Calculated properties

Al2NP (P-4m2), -1.6% uniaxial strain along [100]; hybrid DFT (HSE06); theoretical bandgap 0.00 eV
Ca1 Cl4 In2 (C2/m); DFT (r2SCAN); theoretical bandgap 3.39 eV
MgHg4STe4 (I-4m2); B3PW91; theoretical bandgap 0.67 eV
PbClBr (P3m1); hybrid DFT (HSE06); theoretical bandgap 3.47 eV
Ag1 La1 O1 S1 (Cmme); HISS+SOC; theoretical bandgap 2.92 eV
kesterite-type Cu2ZnGeS4; vdW-DF-cx; theoretical bandgap 0.69 eV [lab value: band gap = 2.11 eV (10 K, optical transmission)]
InScB2As4 (I-42m); hybrid DFT (HSE06); theoretical bandgap 0.63 eV
Cd2 O7 Zn5 (R3m); DFT-LDA; theoretical bandgap 0.00 eV
Cs2 Mo1 O2 S2 (C2/c), (001)-plane biaxial strain: -3.6%, cell clamped out of plane; hybrid DFT (HSE06); theoretical bandgap 3.15 eV
Hf2 S6 Sn1 (P-3m1); r2SCAN+D3(BJ)+SOC; theoretical bandgap 1.36 eV
half-Heusler ScPdSb; MVS; theoretical bandgap 0.25 eV [lab value: band gap = 0.23 eV]
Li5 Pd1 (P-62m); revTPSS; theoretical bandgap 0.00 eV
LaNi2In2B (P4/mmm); DFT (r2SCAN); theoretical bandgap 0.00 eV
RbAlSe2 (I4/mcm); hybrid DFT (HSE06); theoretical bandgap 3.98 eV
Be1 Cd6 Se1 Te6 (R3m); hybrid DFT (HSE06); theoretical bandgap 1.36 eV
NaLiTeO4 (I-4), +2.4% uniaxial strain along [110]; hybrid DFT (HSE06); theoretical bandgap 4.81 eV